Relaxed structures from a DFT study of Li on In's site in In2O3 (Ia-3); C2-symmetric In site

They can include metastable forms, forms that only their symmetry keeps from distorting, and reference structures, such as a clean host or a free molecule. Many lattices were held, and may come from another functional.

A supercell with the defect (31 In, 1 Li and 48 O atoms, charge +1, net moment 1 μB), relaxed in r2SCAN:
80
Lattice="0 0 -10.1756 0 10.1756 0 10.1756 0 0" pbc="T T T"
In 5.1 5.083 -10.173
In 7.628 7.305 -10.156
In 5.046 0.005 -10.145
O 3.692 1.38 -9.258
O 6.488 3.743 -9.196
O 8.879 8.833 -9.17
O 1.386 6.603 -9.144
O 9.168 1.459 -8.887
O 0.965 3.742 -8.867
O 3.725 4.148 -8.763
O 6.038 6.548 -8.827
O 4.001 8.749 -8.847
O 6.438 0.966 -8.741
O 8.796 6.035 -8.75
O 1.136 9.715 -8.129
In 5.017 2.51 -7.968
In 10.076 7.526 -7.863
Li 3.297 0.001 -7.632
In 7.966 0 -7.632
In 2.211 5.088 -7.632
In 7.22 5.088 -7.631
In 10.076 2.649 -7.401
In 5.016 7.665 -7.296
O 1.139 0.457 -7.138
O 8.796 4.14 -6.514
O 3.726 6.027 -6.501
O 6.438 9.208 -6.522
O 4.003 1.428 -6.416
O 6.038 3.626 -6.437
O 0.966 6.432 -6.397
O 9.168 8.716 -6.377
O 8.881 1.342 -6.094
O 1.387 3.571 -6.12
O 6.488 6.432 -6.067
O 3.692 8.796 -6.007
In 2.64 2.243 -5.051
In 7.629 2.869 -5.108
In 0.006 5.048 -5.061
In 5.1 5.093 -5.09
In 2.576 7.296 -5.071
In 7.583 7.943 -5.057
In 5.046 10.17 -5.118
In 10.113 10.105 -5.013
O 6.529 1.327 -4.161
O 3.68 3.778 -4.108
O 8.754 6.414 -4.102
O 1.408 8.819 -4.054
O 1.01 1.405 -3.882
O 9.211 3.634 -3.764
O 6.452 4.108 -3.673
O 1.354 6.051 -3.658
O 4.139 6.506 -3.73
O 6.06 8.76 -3.734
O 3.773 0.996 -3.621
O 8.821 9.165 -3.599
In 5.123 2.555 -2.882
In 0.014 7.612 -2.849
In 2.24 0 -2.544
In 7.254 -0.001 -2.544
In 2.911 5.088 -2.544
In 7.97 5.087 -2.544
In 0.014 2.562 -2.24
In 5.123 7.62 -2.206
O 8.822 1.01 -1.49
O 3.773 9.179 -1.467
O 6.061 1.414 -1.354
O 4.139 3.67 -1.359
O 1.354 4.123 -1.43
O 6.452 6.067 -1.415
O 9.211 6.541 -1.324
O 1.009 8.769 -1.207
O 1.409 1.356 -1.033
O 8.754 3.761 -0.988
O 3.681 6.397 -0.981
O 6.528 8.848 -0.925
In 10.113 0.069 -0.075
In 7.583 2.232 -0.031
In 2.576 2.879 -0.018
In 0.005 5.126 -0.028
In 2.639 7.932 -0.038

A supercell with the defect (63 In, 1 Li and 96 O atoms, charge +1, net moment 1 μB), relaxed in r2SCAN:
160
Lattice="-10.1756 -10.1756 0 -10.1756 0 -10.1756 0 -10.1756 -10.1756" pbc="T T T"
O -11.484 -11.524 -19.348
O -14.286 -13.83 -19.005
O -16.613 -16.214 -18.928
O -9.037 -10.635 -18.302
In -13.096 -15.302 -17.814
In -12.397 -10.176 -17.808
In -10.275 -7.538 -17.569
In -15.279 -12.727 -17.467
O -9.038 -9.715 -17.312
O -16.62 -14.303 -16.681
O -13.929 -11.15 -16.693
O -16.344 -18.919 -16.586
O -14.319 -16.716 -16.61
O -11.207 -11.621 -16.57
O -18.961 -16.772 -16.291
O -11.485 -8.828 -16.266
O -13.847 -13.93 -16.244
In -12.728 -17.477 -15.277
In -15.255 -15.261 -15.267
In -17.808 -13.069 -15.252
In -10.174 -5.106 -15.256
In -12.764 -12.405 -15.232
In -10.244 -10.242 -15.202
In -7.542 -7.936 -15.224
O -13.855 -19.011 -14.307
O -16.68 -16.57 -14.276
O -11.604 -13.93 -14.288
O -8.771 -11.518 -14.301
O -13.804 -8.845 -14.324
O -9.181 -8.763 -14.064
O -11.154 -16.699 -13.926
O -16.228 -13.832 -13.922
O -14.301 -11.594 -13.922
O -11.131 -6.532 -13.932
O -13.916 -16.236 -13.842
O -19.008 -14.306 -13.837
O -8.82 -14.288 -13.835
O -11.547 -11.179 -13.796
O -6.419 -9.187 -13.796
In -15.243 -17.801 -13.053
In -10.168 -12.744 -13.05
In -17.455 -15.264 -12.72
In -12.381 -15.264 -12.72
In -13.08 -10.173 -12.698
In -7.955 -10.194 -12.736
In -2.904 -10.179 -12.742
In -12.375 -5.088 -12.72
In -10.168 -17.784 -12.389
In -15.243 -12.727 -12.387
In -5.073 -12.724 -12.372
In -10.168 -7.636 -12.401
O -11.547 -19.349 -11.643
O -8.82 -16.24 -11.605
O -13.916 -14.292 -11.598
O -16.594 -11.166 -11.643
O -6.416 -11.154 -11.603
O -11.503 -9.197 -11.622
O -8.832 -6.045 -11.602
O -11.155 -13.83 -11.514
O -9.189 -11.597 -11.53
O -14.282 -8.752 -11.532
O -4.126 -8.758 -11.518
O -6.052 -6.52 -11.518
O -11.131 -3.644 -11.507
O -19.356 -11.589 -11.375
O -11.604 -16.598 -11.152
O -16.68 -13.958 -11.163
O -8.744 -8.818 -11.214
O -11.594 -6.426 -11.157
O -6.505 -13.915 -11.138
O -13.855 -11.516 -11.133
O -3.628 -11.507 -11.115
In -10.244 -20.286 -10.238
In -7.6 -17.48 -10.179
In -10.172 -15.243 -10.196
In -12.728 -13.051 -10.163
In -17.717 -12.417 -10.216
In -7.626 -12.378 -10.175
In -15.296 -10.169 -10.152
In -10.17 -10.174 -10.189
In -5.096 -10.178 -10.171
In -12.724 -7.973 -10.175
In -2.589 -7.947 -10.207
In -7.632 -7.283 -10.188
In -15.26 -5.091 -10.176
In -10.174 -5.071 -10.183
In -5.08 -5.091 -10.172
In -12.714 -2.885 -10.17
O -16.643 -8.803 -9.252
O -8.755 -13.911 -9.201
O -11.59 -11.516 -9.205
O -6.531 -8.827 -9.21
O -13.854 -6.443 -9.206
O -3.671 -6.422 -9.196
O -8.785 -3.58 -9.148
O -9.212 -16.672 -8.866
O -16.343 -11.609 -8.853
O -1.032 -8.731 -8.869
O -14.319 -13.811 -8.829
O -6.062 -11.598 -8.826
O -8.832 -11.143 -8.759
O -11.123 -8.737 -8.846
O -9.202 -6.455 -8.835
O -6.444 -6.049 -8.758
O -11.545 -4.139 -8.753
O -11.529 -14.295 -8.747
O -13.904 -9.212 -8.745
O -3.754 -9.202 -8.746
In -10.175 -12.726 -7.973
In -15.318 -7.672 -7.971
In -5.103 -7.625 -7.972
In -10.274 -2.638 -7.871
In -7.971 -15.274 -7.647
Li -17.041 -10.176 -7.633
In -12.364 -10.176 -7.632
In -7.297 -10.176 -7.632
In -7.97 -5.078 -7.617
In -2.921 -5.05 -7.626
In -10.175 -7.626 -7.291
In -5.143 -2.505 -7.293
O -13.904 -11.14 -6.519
O -8.832 -9.209 -6.504
O -11.529 -6.058 -6.516
O -1.369 -6.037 -6.511
O -6.438 -4.139 -6.512
O -9.202 -13.897 -6.429
O -11.122 -11.615 -6.418
O -6.063 -8.755 -6.438
O -4.11 -6.522 -6.434
O -9.212 -3.681 -6.398
O -6.53 -11.526 -6.054
O -11.59 -8.837 -6.059
O -8.755 -6.441 -6.063
O -3.678 -3.734 -6.057
O -6.467 -1.375 -6.011
In -12.724 -12.379 -5.089
In -10.17 -10.178 -5.075
In -5.096 -10.175 -5.093
In -7.626 -7.974 -5.089
In -2.539 -7.291 -5.094
In -10.172 -5.109 -5.068
In -5.085 -5.086 -5.088
In -7.6 -2.872 -5.084
In -5.121 -0.007 -5.112
O -6.505 -6.437 -4.125
O -1.419 -3.751 -4.107
O -8.744 -11.534 -4.049
O -6.416 -9.199 -3.661
O -9.19 -8.755 -3.733
O -3.727 -6.066 -3.668
O -6.045 -3.676 -3.728
O -4.106 -1.424 -3.732
O -11.502 -11.155 -3.642
In -10.168 -12.716 -2.862
In -5.073 -7.628 -2.892
In -7.955 -10.158 -2.528
In -7.274 -5.088 -2.544
O -6.044 -6.501 -1.36
O -3.727 -4.11 -1.42
O -8.772 -8.833 -0.963

A supercell with the defect (31 In, 1 Li and 48 O atoms, charge +1, net moment 1 μB), relaxed in HSE06:
80
Lattice="0 0 -10.1514 0 10.1514 0 10.1514 0 0" pbc="T T T"
In 5.038 0.003 -10.123
In 5.086 5.069 -10.149
In 7.608 7.285 -10.132
O 3.696 1.384 -9.245
O 6.471 3.734 -9.174
O 1.38 6.592 -9.119
O 8.859 8.81 -9.145
O 9.149 1.456 -8.868
O 0.962 3.737 -8.845
O 6.025 6.529 -8.805
O 3.999 8.725 -8.83
O 6.427 0.964 -8.721
O 3.713 4.138 -8.744
O 8.771 6.019 -8.731
O 1.13 9.704 -8.1
In 5.006 2.504 -7.951
In 10.042 7.497 -7.844
In 7.951 -0.001 -7.614
In 2.204 5.075 -7.614
In 7.197 5.075 -7.614
Li 3.331 10.15 -7.613
In 10.043 2.652 -7.384
In 5.006 7.646 -7.277
O 1.131 0.446 -7.129
O 8.771 4.131 -6.496
O 3.713 6.013 -6.484
O 6.427 9.185 -6.506
O 4.001 1.425 -6.397
O 6.025 3.621 -6.423
O 0.962 6.413 -6.383
O 9.149 8.695 -6.36
O 8.86 1.339 -6.083
O 1.381 3.557 -6.109
O 6.471 6.416 -6.053
O 3.695 8.766 -5.984
In 7.608 2.864 -5.095
In 5.086 5.08 -5.078
In 2.57 7.278 -5.058
In 5.038 10.146 -5.105
In 2.639 2.239 -5.039
In 0.004 5.037 -5.047
In 7.564 7.924 -5.046
In 10.078 10.082 -4.99
O 6.513 1.325 -4.148
O 3.673 3.768 -4.096
O 8.733 6.398 -4.088
O 1.401 8.798 -4.04
O 1.011 1.4 -3.879
O 9.19 3.626 -3.756
O 6.437 4.096 -3.665
O 4.127 6.488 -3.72
O 6.05 8.738 -3.725
O 3.764 0.996 -3.612
O 1.351 6.038 -3.65
O 8.798 9.139 -3.586
In 5.111 2.548 -2.874
In 0.014 7.592 -2.842
In 2.236 -0.001 -2.538
In 7.233 -0.001 -2.538
In 2.905 5.075 -2.538
In 7.951 5.075 -2.538
In 0.014 2.558 -2.235
In 5.111 7.602 -2.202
O 8.798 1.01 -1.49
O 3.764 9.154 -1.464
O 6.051 1.411 -1.351
O 4.126 3.663 -1.357
O 1.351 4.112 -1.426
O 6.437 6.054 -1.411
O 9.19 6.524 -1.321
O 1.011 8.75 -1.198
O 1.402 1.352 -1.035
O 8.733 3.751 -0.989
O 3.673 6.382 -0.981
O 6.513 8.824 -0.927
In 10.078 0.068 -0.087
In 7.564 2.226 -0.03
In 2.57 2.873 -0.018
In 0.004 5.113 -0.029
In 2.639 7.911 -0.037

A supercell with the defect (31 In, 1 Li and 48 O atoms, charge +1, net moment 1 μB), relaxed in PBEsol:
80
Lattice="0 0 -10.1698 0 10.1698 0 10.1698 0 0" pbc="T T T"
In 5.1 5.079 -10.167
In 7.625 7.299 -10.151
In 5.041 0.005 -10.139
O 3.686 1.376 -9.244
O 6.484 3.74 -9.188
O 8.869 8.828 -9.167
O 1.387 6.594 -9.14
O 9.155 1.456 -8.879
O 0.97 3.736 -8.86
O 3.725 4.145 -8.758
O 6.037 6.542 -8.822
O 3.993 8.746 -8.84
O 6.43 0.967 -8.738
O 8.794 6.035 -8.745
O 1.117 9.708 -8.129
In 5.015 2.51 -7.964
In 10.076 7.53 -7.863
Li 3.276 0 -7.626
In 2.209 5.084 -7.628
In 7.219 5.084 -7.627
In 7.961 10.169 -7.628
In 10.077 2.638 -7.392
In 5.014 7.659 -7.291
O 1.122 0.455 -7.131
O 8.794 4.132 -6.51
O 3.726 6.024 -6.497
O 6.43 9.202 -6.516
O 3.997 1.425 -6.414
O 6.038 3.625 -6.433
O 0.97 6.431 -6.395
O 9.155 8.712 -6.377
O 8.872 1.339 -6.088
O 1.388 3.574 -6.115
O 6.484 6.428 -6.067
O 3.685 8.794 -6.012
In 7.626 2.869 -5.104
In 0.008 5.046 -5.06
In 5.1 5.09 -5.088
In 2.578 7.29 -5.068
In 7.579 7.941 -5.055
In 5.042 10.163 -5.115
In 2.639 2.243 -5.044
In 10.114 10.098 -5.018
O 6.523 1.326 -4.156
O 3.685 3.775 -4.102
O 8.753 6.411 -4.1
O 1.409 8.813 -4.053
O 1.011 1.403 -3.876
O 9.206 3.634 -3.761
O 6.452 4.104 -3.674
O 1.356 6.049 -3.659
O 4.138 6.5 -3.728
O 6.058 8.757 -3.733
O 3.771 0.995 -3.621
O 8.818 9.16 -3.602
In 5.123 2.553 -2.881
In 0.015 7.608 -2.851
In 2.235 -0.001 -2.543
In 2.911 5.084 -2.543
In 7.972 5.084 -2.543
In 7.252 10.168 -2.542
In 0.015 2.56 -2.236
In 5.122 7.616 -2.203
O 8.818 1.008 -1.483
O 3.771 9.174 -1.464
O 6.058 1.409 -1.352
O 4.138 3.669 -1.358
O 1.356 4.119 -1.426
O 6.452 6.064 -1.413
O 9.206 6.535 -1.325
O 1.01 8.764 -1.21
O 1.409 1.355 -1.032
O 8.754 3.757 -0.987
O 3.685 6.394 -0.984
O 6.521 8.842 -0.927
In 10.113 0.07 -0.068
In 7.58 2.228 -0.03
In 2.578 2.879 -0.018
In 0.007 5.122 -0.026
In 2.638 7.926 -0.041
